DFT results

Within HSE06, magnesium mercury selenide (MgHg3Se4) (space group Amm2, orthorhombic) is found to have a theoretical electronic band gap of 0.54 eV. Within HSE06, Pt3S5Se (space group R3, rhombohedral) is found to have a theoretical electronic band gap of 1.05 eV. When unstrained CuAlTe2 (I-42d) is measured, the band gap is 2.18 eV (single crystal, 80 K, absorption edge from transmission and reflection). chalcopyrite copper aluminium ditelluride (-1.5% uniaxial strain along [001]) was studied in B3LYP, where its theoretical electronic band gap equals 2.52 eV. lanthanum ruthenium manganese silicide (LaRuMnSi2) (space group F222, orthorhombic) was studied in HSE06, where its theoretical electronic band gap equals 0.00 eV. Within HSE06+D3(BJ), CSe2 (space group P42/mnm) is found to have a theoretical electronic band gap of 2.86 eV. When unstrained TaB2 (P6/mmm) is measured, the band gap is 0 eV (metallic, no gap). hexagonal tantalum diboride (+2.4% uniaxial strain along [11-20]) was studied in MS2, where its theoretical electronic band gap equals 0.00 eV. Within HSE06, CsSrCaO6I (space group R3) is found to have a theoretical electronic band gap of 4.49 eV. Within PBEsol+DMFT, Nb2Si2CGe3 (space group Cmm2, orthorhombic) is found to have a theoretical electronic band gap of 0.00 eV. Within r2SCAN+rVV10, Ti2Co2Ag (space group P4/mbm) is found to have a theoretical electronic band gap of 0.00 eV. When unstrained CdSe (sphalerite, F-43m) is measured, the band gap is 1.7 eV (300 K, direct). Within PBEsol, cubic cadmium(II) selenide (space group F-43m, cubic) (+1.5% uniaxial strain along [111]) is found to have a theoretical electronic band gap of 0.44 eV. Ti3Si4C7 (space group R3m, rhombohedral) (at 1.5 GPa) was studied in r2SCAN, where its theoretical electronic band gap equals 1.07 eV. Pt2AgAuGa4 intermetallic (space group Pm, monoclinic) (-1% biaxial strain in the (010) plane) was studied in HSE06, where its theoretical electronic band gap equals 0.00 eV. Co4PtMn3 intermetallic (space group R3m, rhombohedral) was studied in r2SCAN, where its theoretical electronic band gap equals 0.00 eV. Within DD-PBE0, SrAg2SeTe (space group P3m1) (-3% biaxial strain in the (10-10) plane) is found to have a theoretical electronic band gap of 1.06 eV. Within HSE06, lithium yttrium ruthenium oxide (LiY2RuO6) (space group P2_1/c, monoclinic) (on the lattice of LiLa2RuO6) is found to have a theoretical electronic band gap of 2.44 eV. CuC2N3 (space group Pnma) was studied in DD-RSH-CAM, where its theoretical electronic band gap equals 5.57 eV. KAuH3 (space group I4/mmm) was studied in GW (G0W0@r2SCAN), where its theoretical electronic band gap equals 2.96 eV. Within PBE0, Hg6SSeTe4 (space group P3m1, trigonal) (remark: doubtful: the run may have ended in a false, metastable or unconverged electronic or spin state) is found to have a theoretical electronic band gap of 0.54 eV. hafnium titanium tungsten silicide (HfTiW2Si4) (space group Pmmm, orthorhombic) was studied in r2SCAN+SOC, where its theoretical electronic band gap equals 0.00 eV. calcium strontium scandium oxide (CaSrSc4O8) (space group P-31m, trigonal) was studied in r2SCAN, where its theoretical electronic band gap equals 4.01 eV. Measurements on TaSe2 (P63/mmc) find a band gap of 0 eV (a metal, no gap). 6R-tantalum(IV) selenide was studied in r2SCAN+D3(BJ)-ATM, where its theoretical electronic band gap equals 0.00 eV. Within CAM-B3LYP, cesium lanthanum cadmium selenide (CsLaCdSe3) (space group Cmcm, orthorhombic) (on the lattice of CsLaCdTe3) is found to have a theoretical electronic band gap of 5.54 eV. Within HSE06, Sn4Mg3GeO8 (space group Pm, monoclinic) is found to have a theoretical electronic band gap of 1.23 eV. cobalt gallium carbide (Co5GaC2) (space group Immm, orthorhombic) (+1% biaxial strain in the (001) plane) was studied in HSE06, where its theoretical electronic band gap equals 0.00 eV. Within PBEsol, strontium lanthanum lead oxide (SrLa2PbO6) (space group R-3, rhombohedral) is found to have a theoretical electronic band gap of 2.30 eV. Within rMS-RPBEl, Ga3In5As5Sb3 (space group R3m, rhombohedral) is found to have a theoretical electronic band gap of 0.00 eV. Within vdW-DF-cx, Sn2WS5Se (space group Cm, monoclinic) is found to have a theoretical electronic band gap of 0.00 eV. In the lab, Zn3As2 (tetragonal) shows a band gap of 0.93 eV (300 K). trizinc diarsenide (space group P-3m1, trigonal) was studied in HSE06, where its theoretical electronic band gap equals 0.00 eV. Hf2SnSSe5 (space group P3m1) (-1% biaxial strain in the (0001) plane) was studied in r2SCAN+D3(BJ), where its theoretical electronic band gap equals 0.64 eV. Within rev-vdW-DF2, HfSeS (space group P-3m1, trigonal) is found to have a theoretical electronic band gap of 0.22 eV. Sr2GeTe4 (space group P21/m) (on the lattice of Ba2GeTe4) was studied in mTASK, where its theoretical electronic band gap equals 1.38 eV. CaAuAs (space group P-6m2) (-1.2% uniaxial strain along [1-100]) was studied in r2SCAN+D3(BJ), where its theoretical electronic band gap equals 0.00 eV.